First-principles data

Q: What does r2SCAN+rVV10 fit to orders, Monte Carlo give for CrSeI [Pmmn]?
A: The TC from Jij fitted to energies of spin configurations is 224 K.

Task: estimate the r2SCAN+U fit to orders, Monte Carlo result for LaMn3V4O12 [Im-3].
Answer: TC from Jij fitted to energies of spin configurations 312 K

Q: What does r2SCAN fit to orders, Monte Carlo give for Ca6La2NiMn3Ge4O24 [R-3] (transition: Curie)?
A: The TC from Jij fitted to energies of spin configurations is 72 K.

Task: estimate the r2SCAN+U fit to orders, Monte Carlo result for BiMnO3 [C2/c].
Answer: TC from Jij fitted to energies of spin configurations 271 K
Experiment gives it a Curie temperature of 100 K (roughly, by magnetometry, on a single crystal).